Simulation summary

formula, symmetry, case, functional, remark, result, expt.
tetragonal RbCaF₃ (rubidium calcium fluoride), P4/mbm, "(100) surface plane, 12.5-Å-thick slab", GW (G0W0 from PBEsol), doubtful, theoretical lowest direct band-gap energy E_dir 9.713 eV, bulk RbCaF3 (Pm-3m): band gap 10.9 eV
tetragonal Mg₅Se₄Te, I4̄m2, "(100) surface plane, 4.3-Å-thick slab", HSE, -, theoretical lowest direct band-gap energy E_dir 3.259 eV, -
rhombohedral Mg₂Zn₃S₂Te₃, R3m, -, HSE, -, theoretical lowest direct band-gap energy E_dir 1.627 eV, -
tetragonal Cd₂SnSiP₄, I4̄, -, HISS, -, theoretical lowest direct band-gap energy E_dir 2.393 eV; hole conductivity effective mass (directional harmonic mean) 0.356 m_e, -
PbPo, Fm-3m, "(110) surface, 11.6 Å film", HSE, -, theoretical lowest direct band-gap energy E_dir 0.465 eV, -
ZnIn2GeN4, I-42m, "(100) surface, 7.1 Å film", HISS, -, theoretical lowest direct band-gap energy E_dir 0.632 eV, -
orthorhombic Si₂GeSn, Fmm2, -, r²SCAN, doubtful: the gap is so narrow that the bands may be crossed or inverted, theoretical lowest direct band-gap energy E_dir 0.367 eV, -
Be₃N₂ (beryllium nitride), -, "(10-10) film, thickness ≈ 7 Å, Mg substituted for the outermost Be", GGA-PBEsol, -, theoretical lowest direct band-gap energy E_dir 1.069 eV, -
tetragonal Fr₄OCl₂, I4/mmm, "(100) surface plane, 11.6-Å-thick slab", HSE, -, theoretical lowest direct band-gap energy E_dir 1.583 eV, -
monoclinic Ba₂In₂O₅ (barium indium oxide), C2/m, "(001) surface plane, 5.9-Å-thick slab", SCAN+rVV10, -, theoretical lowest direct band-gap energy E_dir 1.677 eV, "Ba2In2O5 (Ima2): optical gap 2.94 eV (at an unstated temperature, by diffuse reflectance spectroscopy, on a polycrystal)"
monoclinic In₂Ga₂S₃Se, Cm, "sheet, layer count 1", DFT-LDA, -, theoretical lowest direct band-gap energy E_dir 2.205 eV, -
rhombohedral K₄BeP₂ (potassium beryllium phosphide), R3̄m, "(112̄0) surface plane, 5.5-Å-thick slab", HSE, -, theoretical lowest direct band-gap energy E_dir 1.027 eV, -
monoclinic Cd₄HgSeTe₄, Cm, -, HISS, -, theoretical lowest direct band-gap energy E_dir 1.329 eV, -
monoclinic CdHgZn₃Te₅ (cadmium mercury zinc telluride), Cm, "(010) surface plane, 8.8-Å-thick slab", GGA-PBEsol, -, theoretical lowest direct band-gap energy E_dir 1.420 eV, -
trigonal LiCaGaF₆ (lithium calcium gallium fluoride), P312, -, HSE, -, theoretical lowest direct band-gap energy E_dir 9.165 eV, -
BaCaPb, P4/nmm, "(001) surface, 8.4 Å film", N12-SX, -, theoretical lowest direct band-gap energy E_dir 0.520 eV, -
trigonal LaPtI (lanthanum platinum iodide), P3̄m1, "sheet, layer count 1", HISS, -, theoretical lowest direct band-gap energy E_dir 1.637 eV, -
As2Se3, P-3m1, "sheet, 1 layer", PBEsol+D3(BJ), -, theoretical lowest direct band-gap energy E_dir 1.103 eV, "bulk As2Se3 (phase not stated): smallest direct gap 2.0 eV (single crystal, 300 K, optical absorption)"
tetragonal RbLiBr₂ (rubidium lithium bromide), P4/nmm, "(001) surface plane, 9.6-Å-thick slab", HISS, -, theoretical lowest direct band-gap energy E_dir 5.909 eV, -
monoclinic BiSeI, P2₁/m, "sheet, 3-layer slab", r2SCAN+D3(BJ), -, theoretical lowest direct band-gap energy E_dir 1.967 eV, "BiSeI (Pnma): smallest direct gap 1.39 eV (film, room-temperature photoluminescence peak)"
tetragonal MgCd₄Se₅ (magnesium cadmium selenide), I4̄, "(100) surface plane, 14.4-Å-thick slab", HISS, -, theoretical lowest direct band-gap energy E_dir 1.860 eV, -
monoclinic In₃Ga₂P₄Sb, Cm, "(010) surface plane, 4.1-Å-thick slab", HSE, -, theoretical lowest direct band-gap energy E_dir 2.392 eV, -
tetragonal Rb₂PdH₂ (rubidium palladium hydride), I4/mmm, "(001) surface plane, 12.7-Å-thick slab", HSE, -, theoretical lowest direct band-gap energy E_dir 2.041 eV, -
antifluorite Rb₂O, -, "(110) surface plane, 19.0-Å-thick slab", HISS, -, theoretical lowest direct band-gap energy E_dir 2.242 eV, -